Compound, Symmetry, System, Method, Result, experiment
SnIr2AsSe2, Pm, -, r²SCAN+rVV10, density 10.45 g/cm³; cohesive energy 4.94 eV/atom; states at Fermi level 0.197 per eV per atom, -
NaSnN, P63mc, -, rev-vdW-DF2, volume 17.8 Å³ per atom, "volume = 17.44 Å³/atom (220 K, diffraction)"
CaAg, Cmcm, -, isotropic Eliashberg theory in PBEsol, superconducting temperature by isotropic Eliashberg theory 0.0 K, -
PON, C2, -, DFT (r2SCAN), net magnetic moment 0.00 μB per atom, -
copper(II) sulfide, F-43m, -, DFT (r2SCAN), formation energy -0.28 eV per atom, "CuS (hexagonal, P63/mmc): formation enthalpy = -53 kJ/mol"
La2N, R-3m, -, DFT (PBEsol), density 6.38 g/cm³; states at Fermi level 1.05 per eV per atom, -
ZnGe4S5, P3m1, carriers: electrons, "derived from a calculation of masses (PBEsol's bands fitted to HSE06's, with spin-orbit coupling)", limited density-of-states mass of the electrons in HSE06 1.47 mₑ, -
CdAlCl4, P-1, -, r²SCAN+D4, density 2.83 g/cm³; energy above competing phases 0 meV/atom, -
LaScSi, I4/mmm, -, r²SCAN+rVV10, theoretical band gap 0.00 eV, -
Ca2TiSnO6, P21/c, -, "r²SCAN with independent particles and G0W0's gap, at long wavelengths", long-wave birefringence by independent particles 0.023; long-wave refractive index by independent particles 2.02, -
PbSn2GeS4, R3m, -, DFT (r2SCAN), net magnetic moment 0.00 μB per atom, -
KAsTe2, R-3m, -, DFT (r2SCAN), electronic permittivity 14.08, -
Te2IBr, C2/m, -, HSE06+D3, theoretical band gap 1.22 eV, -
RbSrBi, P4/nmm, temperature: 300, r²SCAN+rVV10, "lattice thermal conductivity in its best direction at 300 K by the Boltzmann equation in r2SCAN 0.75 W/(m K); lattice thermal conductivity in its worst direction at 300 K by the Boltzmann equation in r2SCAN 0.44 W/(m K); ratio of the best direction's lattice thermal conductivity to the worst's at 300 K by the Boltzmann equation in r2SCAN 1.70; mean lattice thermal conductivity with one isotope of each element at 300 K by the Boltzmann equation in r2SCAN 0.65 W/(m K); mean width of the phonons, as a share of their frequency, at 300 K by the Boltzmann equation in r2SCAN 6.6 %; share of the lattice thermal conductivity that is tunnelling between modes at 300 K by the Boltzmann equation in r2SCAN 9 %", -
CuIn2, Fm-3m, -, anisotropic Eliashberg theory in PBEsol, superconducting temperature by anisotropic Eliashberg theory 0.0 K, -
ThHfN2Te, I4mm, -, hybrid DFT (HSE06), formation energy -1.67 eV per atom, -
BaCu2, P6/mmm, -, anisotropic Eliashberg theory in r²SCAN, superconducting temperature by anisotropic Eliashberg theory in r2SCAN 0.0 K, -
CuInSi2As4, I-4, temperature: 300, "self-consistent phonons (a learned potential corrected by r²SCAN, on DFT's structure as the potential relaxed it when warm)", "lowest static frequency in the superlattice at 300 K by SCPH in a potential corrected to r2SCAN 43 cm⁻¹; static frequency of the softest mode that doubles the cell at 300 K by SCPH in a potential corrected to r2SCAN 56 cm⁻¹; static frequency of the lowest optical mode at Γ at 300 K by SCPH in a potential corrected to r2SCAN 69 cm⁻¹; static frequency of the lowest optical mode at Γ, if it's polar, at 300 K by SCPH in a potential corrected to r2SCAN 69 cm⁻¹; anharmonicity σ at 300 K by SCPH in a potential corrected to r2SCAN 0.20; volume at 300 K by SCPH in a potential corrected to r2SCAN 22.42 Å³ per atom", -
SrY5As4, P-3m1, -, r²SCAN+rVV10, formation energy -1.41 eV per atom, -
Rb2ZrSe3, Cmcm, -, r²SCAN+rVV10, net magnetic moment 0.00 μB per atom, -
potassium thiocyanate, Cm, -, DFT (r2SCAN), net magnetic moment 0.00 μB per atom, -
MgRhSn, F-43m, -, "r²SCAN, from the optical spectrum", plasma energy of the free electrons 6.91 eV, -
Sn3IrBO3, R3, -, r²SCAN+rVV10, volume 16.7 Å³ per atom, -
LaAlNb2O8, P-3m1, -, DFT (r2SCAN), density 4.44 g/cm³; energy above competing phases 164 meV/atom; cohesive energy 6.69 eV/atom, -
ThSbS, Immm, -, DFT (r2SCAN), density 7.66 g/cm³; energy above competing phases 35 meV/atom; cohesive energy 5.39 eV/atom; states at Fermi level 0.12 per eV per atom, -
Sr2AgPI2, P63/mmc, -, r²SCAN+rVV10, volume 32.9 Å³ per atom, -
Lu2Pt, Pnma, -, "r²SCAN+rVV10, from the optical spectrum", plasma energy of the free electrons 2.50 eV, -
lanthanum tantalate, Pbcm, -, hybrid DFT (HSE06), theoretical least direct gap 4.14 eV; theoretical band gap with spin-orbit coupling 4.13 eV, -
thallium orthosilicate, I41/a, -, hybrid DFT (HSE06), theoretical band gap 3.40 eV, -
NaWO2N, P212121, -, r²SCAN+rVV10, formation energy -1.76 eV per atom, -
CaAu2, P6/mmm, -, r²SCAN+rVV10, formation energy -0.70 eV per atom, -
mercury(II) thiocyanate, C2/m, -, TASK, theoretical excess of the least direct gap over the band gap in TASK 0.14 eV, -